Simulation summary

At the DFT (PBEsol) level, SrHfP2 [R-3m] (at 1 GPa) shows a unit-cell edge length a of 3.835 Å, a lattice parameter c of 20.35 Å, a density of 6.304 g/cm3, an average nearest-neighbor distance ⟨dNN⟩ of 2.716 Å, a shortest Hf–neighbor distance in the first coordination shell of 2.635 Å and a maximum first-shell bond length around hafnium of 2.635 Å.
At the r2SCAN meta-GGA level, tetragonal In2BAlN4 [I-4] shows a volume per atom of 11.2 Å3/atom.
At the GLLB-SC level, WMoTe4 [P-6m2] (remark: doubtful) shows a harmonic mean of the directional hole effective masses of 0.498 m0.
At the r2SCAN meta-GGA level, tetragonal TaLaO4 [P-4m2] shows a formation energy of -3.15 eV per atom.
According to MACE-MPA-0 (machine-learned potential), trigonal TiMg2O4 [P-3m1] has a lowest optical phonon frequency at Γ (imaginary shown as negative) of 74.64 cm⁻¹.
At the DFT (PBE) level, tetragonal ZnCdTe2 [P-4m2] shows a computed minimum direct band gap of 0.721 eV.
At the r2SCAN meta-GGA level, trigonal HgZn3S4 [P3m1] shows a formation energy of -0.76 eV per atom.
According to PET-OMAD-S (machine-learned potential), tetragonal TiHfSr3O7 [I4mm] ((110) plane strained biaxially by +2%) has a volume per atom of 14.0 Å3/atom.
At the r2SCAN meta-GGA level, Ru3RhAl4 [Im-3m] shows a mean density of states in a window of roughly ±0.2 eV centred on EF of 0.654 states/eV per atom.
At the DFT (PBE) level, RuNi3Si4 [Pm] shows a shortest Si–neighbor distance in the first coordination shell of 2.299 Å and a maximum first-shell bond length around silicon of 2.637 Å.
At the r2SCAN+rVV10 level, trigonal FeLi2P2S6 [P312] ((0001) plane strained biaxially by +1.5%) shows a maximum atom-resolved spin moment of 3.484 Bohr magnetons.
According to PET-OMAD-S (machine-learned potential), pyrochlore Zr2La2O7 (uniaxial strain ε = -2.4% along [001]) has a volume per atom of 14.3 Å3/atom. In the lab, unstrained Zr2La2O7 (Fd-3m) shows a volume of 14.35 Å³/atom (diffraction).